Simulation summary

ordered K3Ta0.5Nb0.5Se8 [C2, No. 5], +1% biaxial strain in the (001) plane by GGA-PBE -> cell volume per atom 32 Å3/atom
In2GaPAs2 [P3m1] by MACE-MPA-0 (machine-learned potential) -> cell volume per atom 27 Å3/atom
NTi, +2% uniaxial strain along [001] by GFN1-xTB (tight binding) -> cell volume per atom 9 Å3/atom; vs expt.: unstrained NTi (Fm-3m): volume 9.51 Å³/atom (diffraction)
Ag6AuIn4Pd [Cm, No. 8] by LDA -> cell volume per atom 18 Å3/atom
ordered Mg0.75Zn0.25O [R-3m, No. 166], at 3 GPa by rigid-ion Morse (force field) -> cell volume per atom 9 Å3/atom
HfMo2WN2 [P4mm] by PW91 -> cell volume per atom 13 Å3/atom
CuCrO2 [C2/m] by PET-OMat-S (machine-learned potential) (remark: doubtful) -> cell volume per atom 11 Å3/atom; vs expt.: CuCrO2 (R-3m): volume 10.91 Å³/atom (diffraction)
GeN4Sn2 [P21/m, No. 11] by MACE-MPA-0 (machine-learned potential) -> cell volume per atom 16 Å3/atom
N2TaV [P4/mmm, No. 123], at 2.5 GPa by LDA -> cell volume per atom 9 Å3/atom
wurtzite SiGe [P63mc], +1% uniaxial strain along [1-100] by GFN1-xTB (tight binding) -> cell volume per atom 23 Å3/atom
O6Pb2RuTa [Fm-3m, No. 225] by GGA-PBE -> cell volume per atom 13 Å3/atom
CaO6PbRu2 [I-42m, No. 121], -3% uniaxial strain along [100] by GGA-PBE -> cell volume per atom 12 Å3/atom